Simulation summary

Pd2Au5 (space group C2/c) by the RPA on formation and cohesion (on r2SCAN's orbitals) => cohesive energy by the RPA 3.43 eV per atom, formation energy by the RPA -0.07 eV per atom
ZnNa2Ge (space group Cmcm) by the RPA on formation and cohesion (on r2SCAN's orbitals) => cohesive energy by the RPA 1.94 eV per atom, formation energy by the RPA -0.193 eV per atom
BiIn2Pt9 (space group P4/mmm) by the RPA on formation and cohesion (on r2SCAN's orbitals) => cohesive energy by the RPA 5.14 eV per atom
Hf2CSb (space group P63/mmc) by the RPA on formation and cohesion (on r2SCAN's orbitals) => cohesive energy by the RPA 6.45 eV per atom, formation energy by the RPA -0.817 eV per atom
Mg5Se4S (space group Immm) by the RPA on formation and cohesion (on r2SCAN's orbitals) => cohesive energy by the RPA 3.47 eV per atom, formation energy by the RPA -1.56 eV per atom
cubic ZrC by the RPA on formation and cohesion (on r2SCAN's orbitals) => cohesive energy by the RPA 7.52 eV per atom; vs experiment: cohesive energy 1530 kJ/mol (B1)
Y3Ir7B2 (space group R-3m) by the RPA on formation and cohesion (on r2SCAN's orbitals) => cohesive energy by the RPA 6.98 eV per atom, formation energy by the RPA -0.755 eV per atom
Co3Si (space group P63/mmc) by the RPA on formation and cohesion (on r2SCAN's orbitals) => cohesive energy by the RPA 4.43 eV per atom
AlAsO4 (space group I-4) by the RPA on formation and cohesion (on r2SCAN's orbitals) => cohesive energy by the RPA 4.92 eV per atom, formation energy by the RPA -2.27 eV per atom; vs experiment: AlAsO4 (P3121): formation enthalpy -1431.1 kJ/mol, or -2.4721 eV/atom (298.15 K)
orthorhombic RuSrO3 by the RPA on formation and cohesion (on r2SCAN's orbitals) => cohesive energy by the RPA 5.05 eV per atom, formation energy by the RPA -1.95 eV per atom
wurtzite-kesterite ZnCu2SiS4 by the RPA on formation and cohesion (on r2SCAN's orbitals) => cohesive energy by the RPA 3.60 eV per atom, formation energy by the RPA -0.719 eV per atom
Bi2In2Te5 (space group P-3m1) by the RPA on formation and cohesion (on r2SCAN's orbitals) => cohesive energy by the RPA 2.57 eV per atom
Zn3Sc (space group P63/mmc) by the RPA on formation and cohesion (on r2SCAN's orbitals) => cohesive energy by the RPA 2.11 eV per atom, formation energy by the RPA -0.294 eV per atom
tetragonal gamma-AlLiO2 by the RPA on formation and cohesion (on r2SCAN's orbitals) => cohesive energy by the RPA 5.42 eV per atom, formation energy by the RPA -3.03 eV per atom; vs experiment: formation enthalpy -1190 kJ/mol (298 K, Kubaschewski's thermochemical tables)
In2Ir (space group Fm-3m) by the RPA on formation and cohesion (on r2SCAN's orbitals) => cohesive energy by the RPA 4.28 eV per atom
rhombohedral Bi2Te3 (space group R-3m) by the RPA on formation and cohesion (on r2SCAN's orbitals) => cohesive energy by the RPA 2.59 eV per atom, formation energy by the RPA -0.248 eV per atom; vs experiment: cohesive energy 2.34 eV per atom (heats of formation), formation enthalpy -77.4 kJ/mol (298 K)
chalcopyrite CuBS2 by the RPA on formation and cohesion (on r2SCAN's orbitals) => cohesive energy by the RPA 4.07 eV per atom, formation energy by the RPA -0.491 eV per atom
LiBeAs (space group P4/nmm) by the RPA on formation and cohesion (on r2SCAN's orbitals) => cohesive energy by the RPA 3.07 eV per atom, formation energy by the RPA -0.59 eV per atom
ZnSr3Sb2O9 (space group P-3m1) by the RPA on formation and cohesion (on r2SCAN's orbitals) => cohesive energy by the RPA 4.58 eV per atom, formation energy by the RPA -2.36 eV per atom
L12 InSc3 by the RPA on formation and cohesion (on r2SCAN's orbitals) => cohesive energy by the RPA 3.83 eV per atom
AlB2 (space group P6/mmm) by the RPA on formation and cohesion (on r2SCAN's orbitals) => cohesive energy by the RPA 4.85 eV per atom, formation energy by the RPA -0.05 eV per atom; vs experiment: formation enthalpy -66.94 kJ/mol (298 K)
ZrTi2N (space group C2/m) by the RPA on formation and cohesion (on r2SCAN's orbitals) => cohesive energy by the RPA 5.91 eV per atom
Sr2P2S6 (space group P21/c) by the RPA on formation and cohesion (on r2SCAN's orbitals) => cohesive energy by the RPA 3.94 eV per atom, formation energy by the RPA -1.33 eV per atom
CaS2C2N2 (space group C2/c) by the RPA on formation and cohesion (on r2SCAN's orbitals) => cohesive energy by the RPA 4.89 eV per atom, formation energy by the RPA -0.49 eV per atom